Formula	Space group	System	experiment	Functional	Remark	Result
C4H20Cl6Ir2O6	P-1, No. 2	(001) biaxial strain, ε = -0.8%	-	HSE06+D3(BJ)	-	calculated Eg^dir 3.783 eV
cubic NaNbO3	-	-	NaNbO3 (Pbcm): smallest direct gap 4.45 eV (295 K, spectroscopic ellipsometry)	SCAN0	-	calculated Eg^dir 4.957 eV
BaSi2	P4332, No. 212	-	BaSi2 (Pnma): smallest direct gap 1.39 eV (film, 500 nm, 295 K, direct absorption edge from photocurrent spectrum)	GW (G0W0 from r²SCAN)	doubtful	calculated Eg^dir 0.355 eV
C4Ge3Si	P-6m2, No. 187	[11-20] axis strained by +2%, remaining dimensions unchanged	-	evGW@r²SCAN	-	calculated Eg^dir 2.141 eV
Ge2SeTe3Zn2	P3m1, No. 156	-	-	r²SCAN-L	doubtful: the gap is so narrow that the bands may be crossed or inverted	calculated Eg^dir 0.130 eV
stannite Cu2SiTe4Zn	I-42m, No. 121	(110) biaxial strain, ε = +3%	unstrained Cu2SiTe4Zn (tetragonal, I-42m): band gap 1.47 eV	evGW0@r²SCAN	-	calculated Eg^dir 0.649 eV
C12H12CrO6	R3	at 1 GPa	-	HSE06+D3(BJ)	-	calculated Eg^dir 4.467 eV
Ba2LaBiO6	C2/m	-	optical gap 1.77 eV (monoclinic double perovskite, powder, diffuse reflectance)	r²SCANh	-	calculated Eg^dir 3.461 eV
GeHfO10Zr3	R3m, No. 160	-	-	r2SCAN	-	calculated Eg^dir 2.900 eV
Ag2GeS3	Cmc21, No. 36	(100) biaxial strain, ε = +1.6%	unstrained Ag2GeS3 (Cmc21): smallest direct gap 2.13 eV (powder, UV-vis diffuse reflectance)	evGW0@r²SCAN	-	calculated Eg^dir 1.859 eV
HfS6Sn2	C2/m, No. 12	-	-	HSE06+D3(BJ)	-	calculated Eg^dir 2.007 eV
Ag4Hg2S3SeSn2Te4	Cm, No. 8	2 GPa	-	PBE0	-	calculated Eg^dir 1.437 eV
As3Ga6P2Sb	Cm, No. 8	[001] axis strained by +3%, remaining dimensions unchanged	-	LC-ωPBE	-	calculated Eg^dir 5.136 eV; median optical excitation energy 8.928 eV
Al6As2PSb3	Cm, No. 8	-	-	HSE06	-	calculated Eg^dir 1.375 eV
Al4CdOSb4	R3m, No. 160	-	-	mTASK	-	calculated Eg^dir 1.005 eV
AlAs6BGa4	P3m1, No. 156	+2% (11-20) biaxial strain, out-of-plane dimension fixed	-	r²SCAN0	-	calculated Eg^dir 1.381 eV
C14H4Cl6N4	P-1, No. 2	-	-	rVV10	-	calculated Eg^dir 1.913 eV
AgSSeY	P21, No. 4	6 GPa	-	DD-r²SCANH	-	calculated Eg^dir 1.935 eV
moganite (O2Si)	-	-	O2Si (P42/mnm): optical gap 8.75 eV (single crystal, 290 K, optical absorption threshold)	vdW-DF-C09	-	calculated Eg^dir 6.066 eV
LiCa2AgCl6	R3	at 1 GPa	-	HSE06	-	calculated Eg^dir 5.348 eV; median optical excitation energy 10.88 eV
W3SSe5	Cm	-	-	optB88-vdW	-	calculated Eg^dir 1.645 eV
LaNaO6Ti2	P4/mmm, No. 123	(100) biaxial strain, ε = -2%	-	rev-vdW-DF2	-	calculated Eg^dir 2.158 eV
BGaN2	P-4m2, No. 115	-	-	HSE06	-	calculated Eg^dir 4.891 eV; harmonic mean of the directional hole effective masses 0.538 m0
hcp Ar	-	-	Ar (solid, Fm-3m): band gap 14.16 eV (4.2 K, exciton absorption series limit)	TASK	-	calculated Eg^dir 13.19 eV